Computed values

Crystal, Symmetry, Case, Method, Remark, Calculated band gap [eV], experiment
C40 TiSi2, P6222, "+2% biaxial strain in the (10-10) plane, other dimensions held", HISS, -, 0.00, "unstrained TiSi2 (Fddd): band gap 0 eV (a metal, no gap)"
tetragonal Ge2Pd2U, No. 139, -, rVV10, not the ground state, 0.00, -
orthorhombic Ge3Se3SnTe, No. 38, (100) in-plane biaxial strain of +1%, DFT-r2SCAN, -, 0.40, -
orthorhombic In2Sb4SnZn, No. 42, -, HSEsol, -, 0.25, -
AlAsO4, C2221, -3% biaxial strain in the (001) plane, HSEsol, -, 6.16, -
rhombohedral BInZr2, No. 166, -, HISS, -, 0.00, -
trigonal CMg2NTi4, No. 164, under uniaxial strain of -3% in the [0001] direction, WC, -, 0.00, -
HgI, I4/mmm, -, r²SCAN+D3(BJ), -, 1.76, "band gap 2.37 eV (at 300 K, by optical absorption, on a single crystal)"